DFT results

Within DFT (r2SCAN), Li₃YCl₆ (lithium yttrium chloride) [P-31m, trigonal] is found to have a formation energy per atom of -2.24 eV per atom.
Y₂Ru₃Si (yttrium ruthenium silicide) [P6₃/mmc, hexagonal] was studied in DFT (r2SCAN) (remark: the magnetic order is undecided), where its net spin moment equals 0.32 μB per atom.
Cu5ScS4 [Pm] was studied in DFT (r2SCAN), where its average volume per atom equals 16.1 A^3/atom.
LiNbO3-type zinc tin trioxide was studied in r2SCAN+rVV10, where its average volume per atom equals 11.2 A^3/atom.
Within hybrid DFT (HSE06), Dy₄N₂Se₃ [C2/m, monoclinic] (remark: 4f levels left out) is found to have a calculated smallest valence-to-conduction band separation at the same k-point of 2.29 eV.
Within DFT (r2SCAN), Y₂Cu₂CdTe₅ (yttrium copper cadmium telluride) [R3m, rhombohedral] is found to have a ρ of 5.93 g/cc, an E_compound − E_competing phases of 36 meV atom⁻¹ and an atomisation energy per atom of 3.79 eV per atom.
Within r2SCAN+U+rVV10, TlCrCl₃ (thallium chromium chloride) [C2/c, monoclinic] is found to have a formation energy per atom of -1.29 eV per atom.
Within DFT (r2SCAN), Mn₂Ni₄GaSn intermetallic [P4/mmm, tetragonal] is found to have a largest atom-resolved magnetic moment of 3.82 μ_B, a Js of 1.09 T, a magnitude of the spin polarisation P at the Fermi energy of 29 % and an energy of the lowest non-ferromagnetic order relative to the ferromagnetic state of 34 meV per magnetic atom.
CaSi₂CN₂ [Cmc2₁, orthorhombic] was studied in DFT (r2SCAN), where its ρ equals 3.30 g/cc and its atomisation energy per atom equals 5.73 eV per atom.
Within r2SCAN+rVV10, K2Mg2(CO3)3 [R32] is found to have a shear modulus of 42 GPa and a Young's modulus of 107 GPa.
Within DFT-PBE, Ca₄Eu₂Mg₃ intermetallic [I4/mcm, tetragonal] is found to have a ρ of 2.70 g/cc, an atomisation energy per atom of 1.81 eV per atom and a DOS at EF of 1.02 per eV per atom.
Within r2SCAN+D4, Bi2O3 [Pnma] is found to have a calculated smallest valence-to-conduction band separation at the same k-point of 2.26 eV. In the lab, Bi2O3 (β, tetragonal, P-421c) shows a band gap of 2.58 eV.
Within r2SCAN+rVV10, RbAgBr2 [Cmcm] is found to have an average volume per atom of 30.6 A^3/atom.
Y₄Rh₄Si₇ (yttrium rhodium silicide) [Pmma, orthorhombic] was studied in DFT (r2SCAN), where its calculated energy gap equals 0.00 eV.
Within hybrid DFT (HSE06), CsKPd [P63/mmc] is found to have a calculated energy gap of 0.64 eV.
Within an independent-particle absorption spectrum (r2SCAN+U, shifted to HSE06's gap), Ca₅Fe₃O₈ (calcium iron oxide) [F222, orthorhombic] (gap: HSE06, wavelength: 589, thickness: 500) is found to have an Abbe's number of 29.1.
FeSeI [P2₁/c, monoclinic] was studied in r2SCAN+rVV10, where its ρ equals 4.80 g/cc and its atomisation energy per atom equals 3.31 eV per atom.
InAlSiS4 [I-4] was studied in DFT (r2SCAN), where its formation energy per atom equals -0.87 eV per atom.
Rb₂TiVBr₆ (rubidium titanium vanadium bromide) [P-3m1, trigonal] was studied in r2SCAN+U+rVV10, where its formation energy per atom equals -1.61 eV per atom.
Within r2SCAN+rVV10, RbAgPa2Se6 [P-31m] is found to have a formation energy per atom of -1.32 eV per atom.
Within DFT (r2SCAN), LuRuO₄ (lutetium ruthenium oxide) [P2₁/c, monoclinic] is found to have a ρ of 7.99 g/cc, an E_compound − E_competing phases of 67 meV atom⁻¹ and an atomisation energy per atom of 5.87 eV per atom.
Within DFT-PBEsol, ZrHgZn intermetallic [P6₃mc, hexagonal] is found to have a net spin moment of 0.00 μB per atom.
Within DFT (r2SCAN), NpSeS [Cmcm, orthorhombic] (remark: the magnetic order is undecided) is found to have a net spin moment of 1.25 μB per atom.
PdRb₂TeO₅ [Imma, orthorhombic] was studied in DFT (r2SCAN), where its ρ equals 5.79 g/cc and its atomisation energy per atom equals 3.68 eV per atom.
orthorhombic magnesium tin nitride was studied in r2SCANh, where its calculated energy gap equals 2.26 eV. In the lab, MgSnN2 (alloy, Fm-3m) shows a band gap of 2.3 eV.
Within r2SCAN+U, Co₃AsO₈ [C2/m, monoclinic] is found to have a net spin moment of 0.00 μB per atom.
RbFeF₃ (rubidium iron fluoride) [P4/mmm, tetragonal] was studied in r2SCAN+rVV10, where its net spin moment equals 0.00 μB per atom. As measured, RbFeF3 (phase not stated) has a saturation moment per atom of 0.103 μB (1.46 K, weak spontaneous moment).
ordered RbI₀.₇₅Br₀.₂₅ [R-3m, rhombohedral] was studied in hybrid DFT (HSE06), where its calculated smallest valence-to-conduction band separation at the same k-point equals 4.89 eV.
Within DFT (r2SCAN), LiNiPO₄F [P-1, triclinic] is found to have a formation energy per atom of -2.12 eV per atom.
Sr₂CrMoO₆ (strontium chromium molybdenum oxide) [I4/m, tetragonal] was studied in r2SCAN+U+rVV10, where its formation energy per atom equals -2.76 eV per atom.
Ti₅Sn₂S₁₂ (titanium tin sulfide) [P2/m, monoclinic] (start: r²SCAN) was studied in GW (G₀W₀@r2SCAN), where its calculated energy gap equals 0.99 eV.
Y₂ThURu₄ intermetallic [I-42m, tetragonal] was studied in DFT-PBE, where its average volume per atom equals 20.4 A^3/atom.